DFT results

At the PBEsol level, NaCl-type YSb (at 2 GPa) shows a cell volume per atom of 27.8 Å³/atom. When YSb (Fm-3m) at ambient pressure is measured, the volume is 29.28 Å³/atom (diffraction).

According to PBEsol, BiTlS<sub>2</sub> (R-3m) (-1.2% uniaxial strain along [11-20]) has a cell volume per atom of 26.0 Å³/atom. In experiments on unstrained BiTlS2 (R-3m), the volume is 26.59 Å³/atom (295 K, diffraction).

According to PBEsol, Al2B3N5 (C2) (-1.5% biaxial strain in the (001) plane) has a cell volume per atom of 7.4 Å³/atom.

According to SCAN, Zn (Fm-3m) has a cell volume per atom of 13.9 Å³/atom. When Zn (P63/mmc) is measured, the volume is 15.21 Å³/atom (diffraction).

According to PBE, Ti<sub>3</sub>W (R-3m) has a cell volume per atom of 16.6 Å³/atom.

According to r2SCAN, VTi<sub>2</sub>CrC<sub>4</sub> (C2/m) (-1.6% biaxial strain in the (100) plane) has a cell volume per atom of 9.1 Å³/atom.

According to TPSS, TaVC<sub>2</sub> (R-3m) (+0.75% uniaxial strain along [0001]) has a cell volume per atom of 10.2 Å³/atom.

According to LDA, Pb<sub>3</sub>S<sub>2</sub>Te (Cmcm) has a cell volume per atom of 27.6 Å³/atom.

At the MACE-MPA-0 (machine-learned potential) level, SiGeO4 (Cmmm) shows a cell volume per atom of 8.9 Å³/atom.

At the SevenNet-l3i5 (machine-learned potential) level, SnWS<sub>2</sub>Te<sub>2</sub> (Imm2) (remark: doubtful: it relaxed to a cell whose proportions differ from the given one's by over 8%) shows a cell volume per atom of 29.3 Å³/atom.

According to PBEsol, ordered Rb<sub>0.5</sub>Li<sub>0.5</sub>Ta<sub>0.5</sub>Nb<sub>0.5</sub>O<sub>3</sub> (R3m) has a cell volume per atom of 12.8 Å³/atom.

According to r2SCAN, face-centered cubic Co (no spin) has a cell volume per atom of 9.9 Å³/atom. Experimentally, Co (Fm-3m) has a volume of 11.13 Å³/atom (291 K, diffraction).

At the GFN1-xTB (tight binding) level, Al<sub>2</sub>GaP<sub>3</sub> (Cm) (+4.5% uniaxial strain along [001]) shows a cell volume per atom of 22.4 Å³/atom.

According to PET-OMat-S (machine-learned potential), orthorhombic Cu<sub>2</sub>GeSe<sub>3</sub> (Imm2) (-0.5% biaxial strain in the (001) plane) has a cell volume per atom of 22.2 Å³/atom. Experiment gives unstrained Cu2GeSe3 (Cc) a volume of 21.48 Å³/atom (293 K, diffraction).

According to PBEsol, MgBr<sub>2</sub> (P6<sub>3</sub>/mmc) has a cell volume per atom of 31.0 Å³/atom.

At the PBEsol level, Cd3HgSe4 (P-43m) shows a cell volume per atom of 28.3 Å³/atom.

At the SevenNet-0 (machine-learned potential) level, VCuKN<sub>2</sub> (P-4m2) (-2% uniaxial strain along [110]) shows a cell volume per atom of 15.0 Å³/atom.

According to PET-OMat-S (machine-learned potential), Co4NiGe (P-6m2) has a cell volume per atom of 11.4 Å³/atom.

According to PBEsol, ordered CaZr<sub>0.5</sub>Ti<sub>0.5</sub>O<sub>3</sub> (I4/m) has a cell volume per atom of 12.0 Å³/atom.

According to PBEsol, Zn<sub>3</sub>HgCd<sub>2</sub>Se<sub>6</sub> (P3m1) has a cell volume per atom of 25.4 Å³/atom.

At the MACE-MPA-0 (machine-learned potential) level, Co<sub>2</sub>Ir (C2/c) (-0.75% biaxial strain in the (001) plane) shows a cell volume per atom of 12.1 Å³/atom.

At the LAK level, BiO<sub>2</sub> (P4<sub>2</sub>/mnm) (at 8 GPa) shows a cell volume per atom of 15.0 Å³/atom. When BiO2 (P21/m) at ambient pressure is measured, the volume is 23.80 Å³/atom (298 K, diffraction).

According to vdW-DF, SrZrO3 (Cmcm) has a cell volume per atom of 14.7 Å³/atom. In experiments on SrZrO3 (Pnma), the volume is 13.79 Å³/atom (diffraction).

According to PET-MAD-S 1.6 (machine-learned potential), rock-salt TiN (Fm-3m) has a cell volume per atom of 9.5 Å³/atom. In the lab, it shows a volume of 9.51 Å³/atom (diffraction).

At the SevenNet-l3i5 (machine-learned potential) level, ordered GaP<sub>0.25</sub>As<sub>0.5</sub>Sb<sub>0.25</sub> (R3m) shows a cell volume per atom of 24.3 Å³/atom.

At the PBEsol level, half-Heusler SnNiTi (F-43m) shows a cell volume per atom of 16.8 Å³/atom. In the lab, it shows a volume of 17.47 Å³/atom (diffraction).

At the CHGNet 0.3.0+D3(BJ) (machine-learned potential) level, ordered K<sub>0.5</sub>Rb<sub>0.5</sub>MnF<sub>3</sub> (Fm-3m) (+0.75% biaxial strain in the (001) plane) shows a cell volume per atom of 15.6 Å³/atom.

At the PBEsol level, ordered Cu<sub>3</sub>P<sub>0.5</sub>As<sub>0.5</sub> (P4/mmm) shows a cell volume per atom of 12.1 Å³/atom.

According to EAM (force field), L11 CuNi (R-3m) has a cell volume per atom of 11.4 Å³/atom.

At the CHGNet 0.3.0+D3(BJ) (machine-learned potential) level, WS<sub>2</sub> (P6<sub>3</sub>/mmc) (+1% biaxial strain in the (0001) plane) shows a cell volume per atom of 17.9 Å³/atom. In experiments on unstrained WS2 (P63/mmc), the volume is 17.68 Å³/atom (diffraction).

At the PBEsol level, Sn<sub>2</sub>CGe (R3m) shows a cell volume per atom of 19.7 Å³/atom.

According to PBE, PbSiGe2 (P1) (P1 order with 58% unlike pairs) has a cell volume per atom of 27.1 Å³/atom.